Formula; Space group; System; lab value; Method; Remark; Result
GaInS3; C2/m, monoclinic; (001) in-plane biaxial strain of +1%; -; DFT (r2SCAN); -; electron effective mass 0.15 electron masses
C2SiZr; P63mc, hexagonal; -; -; DFT (PBEsol); -; computed band gap 0.6 eV
SiO2; I4/mmm; -; -; PBE+D3; doubtful; hole mass (harmonic mean over directions) 1.677 m_e
Al3AsSb2; Imm2; -; -; DFT (PBE); -; "lattice constant a 4.292 Å; lattice constant b 12.86 Å; lattice constant c 6.056 Å; density 3.967 g/cm³; mean distance to the nearest neighbour 2.561 Å; shortest distance from Sb to its first shell of neighbours 2.675 Å"
As2MgSi; Pna21, orthorhombic; -; As2MgSi (I-42d): optical gap = 1.83 eV (at an unstated temperature); HSE06@PBE; -; computed smallest direct gap 2.266 eV
Co4Fe3Ni5; P2/m, monoclinic; under +3% shear between [001] and [010]; -; MACE-MPA-0 (machine-learned potential); -; "energy relative to the unstrained cell 4.168 meV/atom; shear stress 3.970 GPa"
WTiO4; I-4m2; -; -; PW91; -; density of states within about 0.2 eV of the Fermi level 0.338 states/eV per atom
HfSSe; -; sheet, +3.2% uniaxial strain along a shortest lattice vector, other dimensions held; -; HSE06@PBE; doubtful; ionization energy 6.2 eV
AsKMn; P4/nmm, tetragonal; -; -; DFT (r2SCAN); -; "transverse speed of sound in a polycrystal 2.348 km/s; elastic Debye temperature 265.4 K"
PbSn9; C2, monoclinic; -; -; DFT (PBEsol); -; "lattice constant a 10.44 Å; lattice constant b 8.366 Å; lattice constant c 6.274 Å; density 7.749 g/cm³; mean distance to the nearest neighbour 3.018 Å; β of the conventional cell 93.82 °"
Li2NbO6Os; R3, rhombohedral; -; -; DFT (LDA); -; "lattice constant a 5.068 Å; lattice constant c 13.49 Å; density 6.526 g/cm³; mean distance to the nearest neighbour 1.934 Å; shortest distance from Li to its first shell of neighbours 1.994 Å; longest distance from Li to its first shell of neighbours 2.005 Å"
Se; P3121; -; Se (phase not stated): bulk modulus = 9.1 GPa (298 K, isothermal); PBEsol+D3; -; bulk modulus 40 GPa